Simulation summary

Q: What does PBE give for zinc silicon nitride (P3m1) (under 3 GPa)?
A: The length of lattice vector a is 3.058 angstrom, the cell length c is 5.238 angstrom, the ρ is 4.756 g/cm3, the nearest-neighbor distance averaged over all atoms is 1.788 angstrom, the minimum distance from N to its nearest neighbors is 1.659 angstrom and the maximum distance from N to its first-shell neighbors is 2.095 angstrom.

Q: What does PBE+D3(BJ) give for ZrTaS<sub>4</sub> (P-6m2)?
A: The ρ is 5.504 g/cm3, the nearest-neighbor distance averaged over all atoms is 2.518 angstrom, the length of lattice vector a is 3.412 angstrom, the cell length c is 11.98 angstrom and the average Zr-site bond length (6 nearest neighbors) is 2.541 angstrom.

Task: estimate the vdW-DF-C09 result for ZnGe4S5 (I4/mmm).
Answer: heat of formation -0.59 eV atom⁻¹

Q: What does PET-OMAD-S (machine-learned potential) give for YSc2In2N5 (R3m)?
A: The single-crystal elastic constant C44 is 83.91 GPa, the ν<sub>H</sub> is 0.260, the speed of sound (longitudinal, polycrystalline) is 6.964 km/s, the isotropic aggregate V<sub>S</sub> is 3.964 km/s and the Debye temperature (elastic) is 568.0 K.

In the lab, unstrained Bi2TeI (R-3m) shows a = 4.38 Å (XRD).
Task: estimate the PBE+D3(BJ) result for Bi<sub>2</sub>TeI (R-3m) ((0001)-plane biaxial strain: -3.6%).
Answer: length of lattice vector a 4.237 angstrom, cell length c 54.91 angstrom, ρ 7.849 g/cm3, nearest-neighbor distance averaged over all atoms 3.080 angstrom, minimum distance from Bi to its nearest neighbors 3.011 angstrom and maximum distance from Bi to its first-shell neighbors 3.258 angstrom

Q: What does PBE give for Pb2CdSn3Te6 (P4/mmm) (+0.5% uniaxial strain along [110])?
A: The atomic volume is 33.5 A^3/atom.

Q: What does GFN1-xTB (tight binding) give for SnSi<sub>6</sub>C<sub>7</sub> (R3m)?
A: The harmonic average of the effective mass of holes over crystal directions is 1.220 m0.

Task: estimate the PBE+U result for HfMnRbF<sub>7</sub> (Cmcm).
Answer: largest on-site spin moment 4.700 μ_B

As measured, AcBr3 (P63/m) has a = 8.07, c = 4.69 Å (Y(OH)3 type) and a density of 5.85 g/cm³ (298 K).
Task: estimate the r²SCAN result for actinium bromide (P6<sub>3</sub>/m).
Answer: length of lattice vector a 8.187 angstrom, cell length c 4.723 angstrom, ρ 5.655 g/cm3 and nearest-neighbor distance averaged over all atoms 3.208 angstrom

Task: estimate the r²SCAN+rVV10 result for IrRu<sub>4</sub> (P-3m1) (-1.5% [0001] uniaxial strain).
Answer: atomic volume 13.5 A^3/atom

In experiments on TaC (Fm-3m) at ambient pressure, the volume is 11.04 Å³/atom (diffraction).
Q: What does PBE give for rock-salt tantalum carbide (Fm-3m) (under 5 GPa)?
A: The atomic volume is 11.0 A^3/atom.

Task: estimate the LDA result for PbSrCl<sub>4</sub> (R-3m).
Answer: heat of formation -2.19 eV atom⁻¹

Task: estimate the GLLB-SC result for CuAgCl<sub>2</sub> (P3m1) (under 4 GPa).
Answer: calculated direct band gap 2.059 eV

When unstrained TiO2 (phase not stated) is measured, the band gap is 3.2 eV (pure).
Task: estimate the PBEsol result for titanium dioxide (Pa-3) (using the SnO<sub>2</sub> cell parameters).
Answer: calculated band gap 1.23 eV

Task: estimate the r²SCAN result for Ni<sub>3</sub>PdRb<sub>2</sub>O<sub>6</sub> (C2/m).
Answer: magnetization M 0.00 Bohr magnetons per atom

In the lab, Al0.5Ga1.5O3 (alloy, monoclinic beta, C2/m) shows a band gap of 5.15 eV (film, XPS energy loss onset).
Task: estimate the PBE+D3(BJ) result for Ga3AlO6 (Cm).
Answer: calculated direct band gap 2.581 eV